First-principles data

r²SCAN run on SrMg₂N₂ [P3̄m1, no. 164] finished: high-frequency dielectric constant ε_∞ (r2SCAN) = 5.35
r²SCAN run on NaAlTe2 [I4/mcm] finished: theoretical band gap E_g = 1.8 eV
r²SCAN run on FeNiCuGe2 [Pmma] finished: largest atomic magnetic moment = 2.21 μB, μ_0M_s = 0.00 T, magnitude of the spin polarization at the Fermi level = 0.00 %, ferromagnetic stabilization energy relative to the lowest competing magnetic order = -69 meV per magnetic atom
r²SCAN run on Mn2Co3Ga [Cmmm] finished: largest atomic magnetic moment = 3.03 μB, μ_0M_s = 1.43 T, magnitude of the spin polarization at the Fermi level = 24 %, ferromagnetic stabilization energy relative to the lowest competing magnetic order = 42 meV per magnetic atom
r²SCAN run on CaLa3Pt2 [Pmc21] finished: degree of elongation of the equilibrium particle shape = 1.14, flatness of the equilibrium crystal habit = 1.2, largest {hkl} Wulff area fraction = 30 %, ⟨γ⟩_Wulff = 0.738 J/m2, nanoparticle formation energy (size 5 nm) = -0.702 eV atom⁻¹, Wulff shape sphericity Ψ = 0.92
GGA-PBEsol run on Ta₂V₃Si [P6₃/mmc, no. 194] finished: density ρ = 10.53 g/cm³, formation energy ΔE_cp relative to the most competing phases = 23 meV atom⁻¹, density of states at the Fermi energy = 0.88 per eV per atom
r2SCAN+rVV10 run on BaCu2Ga [R-3m] finished: density ρ = 6.28 g/cm³, formation energy ΔE_cp relative to the most competing phases = 13 meV atom⁻¹, atomisation energy per atom = 3.62 eV atom⁻¹, density of states at the Fermi energy = 0.44 per eV per atom
r²SCAN run on AgBSe₂ [I4̄2d, no. 122] finished: density ρ = 6.01 g/cm³, formation energy ΔE_cp relative to the most competing phases = 54 meV atom⁻¹, atomisation energy per atom = 3.65 eV atom⁻¹
r2SCAN+rVV10 run on CsBiZnTe3 [Cmcm] finished: mean atomic volume = 36 Å³/atom
r2SCAN+U (on a learned potential's structures, which DFT didn't relax again where its forces were small, with any size correction from that potential's own relaxations) run on double perovskite La₂FeCrO₆ [P2₁/c, no. 14] finished: E_m (O vacancy, 3D) = 0.89 eV
r²SCAN run on CaNi₅B₂ [Immm, no. 71] finished: formation enthalpy = -0.3 eV atom⁻¹
an optimally tuned hybrid (PBE-based) run on Li₄C₃ [C2/m, no. 12] finished: theoretical direct–fundamental bandgap difference (optimally tuned hybrid functional) = 1.27 eV, tuned amount of Fock exchange in the short range = 24.7 %, ⟨r²⟩ − ⟨r⟩² of the Wannier function used for tuning = 4.26 Å²
r²SCAN run on Mn3Nb6O11 [P-3m1], (0001) surface finished: specific surface energy = 1.2 J/m2
r2SCAN+rVV10 run on BiIn₂Se₄I [Pnma, no. 62] finished: net spin moment = 0.0 μ_B/atom
r2SCAN+rVV10 run on ScAlCO [P6₃mc, no. 186] finished: mean atomic volume = 12 Å³/atom [experiment: ScAlCO (R-3m): volume = 11.55 Å³/atom (293 K, diffraction)]
r²SCAN run on Ti2CuSi2 [C2/m], (31-1) surface finished: specific surface energy = 1.9 J/m2
r²SCAN run on Ti3Ru4Si [R-3m], (10-17) surface finished: specific surface energy = 3.0 J/m2
r²SCAN run on Ti₃NiSi₃ [C2/m, no. 12] finished: net spin moment = 0.0 μ_B/atom
r2SCAN+rVV10 run on Cs₃(SeH)Se [P2₁/c, no. 14], (130) facet finished: specific surface energy = 0.2 J/m2
the study of adsorption in HSE06 (starting from r2SCAN's structures) run on Y₃CuGe₃ [Imm2, no. 44], (001) facet finished: O adsorption energy (HSE06) = -1.409 eV
PBEsol with ACBN0's U's run on wolframite-type InTaO₄ finished: ⟨U_p⟩ (ACBN0, most electronegative anion) = 8.4 eV
HSE run on CaAg₂Te₂ [P3̄m1, no. 164] finished: net spin moment = 0.0 μ_B/atom
NEVPT2 run on AgMgInSe₃ [I4̄2d, no. 122] finished: ligand-field excitation energy to the ⁴T_1(F) state of cobalt(II) = 0.74 eV, d–d excitation energy to the ⁴T_1(P) state of Co(II) = 2.30 eV
HSE run on VO₂ [C2, no. 5] (remark: the magnetic order is undecided) finished: largest atomic magnetic moment = 0.76 μB, μ_0M_s = 0.34 T, ferromagnetic stabilization energy relative to the lowest competing magnetic order = 1 meV per magnetic atom
r²SCAN run on ZrNiGe₂ [P4/nmm, no. 129] finished: density ρ = 7.58 g/cm³, formation energy ΔE_cp relative to the most competing phases = 48 meV atom⁻¹, atomisation energy per atom = 5.11 eV atom⁻¹, density of states at the Fermi energy = 0.55 per eV per atom
r²SCAN run on Sc₄NiAl [F4̄3m, no. 216] finished: density ρ = 3.64 g/cm³, formation energy ΔE_cp relative to the most competing phases = -7 meV atom⁻¹, atomisation energy per atom = 4.43 eV atom⁻¹, density of states at the Fermi energy = 0.82 per eV per atom
r2SCAN+rVV10 run on 6H-BaTcO₃ [P6₃/mmc, no. 194] finished: bulk elastic modulus = 148 GPa
r²SCAN run on ZrNi4In [F-43m], (210) surface finished: specific surface energy = 2.0 J/m2
r2SCAN+rVV10 run on sudburyite (PdSb) [P63/mmc], (20-21) surface finished: work function = 4.7 eV
r²SCAN run on La₃Sn [Pm3̄m, no. 221] finished: mean atomic volume = 32 Å³/atom [experiment: volume = 33.65 Å³/atom (diffraction)]
the study of a defect (r2SCAN, against HSE06's band edges) run on tetragonal SiS₂, tantalum replacing silicon finished: ΔH_f of the defect at E_F = E_VBM + E_g/2 in its most favorable growth limit = 1.76 eV
r2SCAN+rVV10 run on Ti₅Sb₃ [Pnma, no. 62], (011) facet finished: specific surface energy = 1.3 J/m2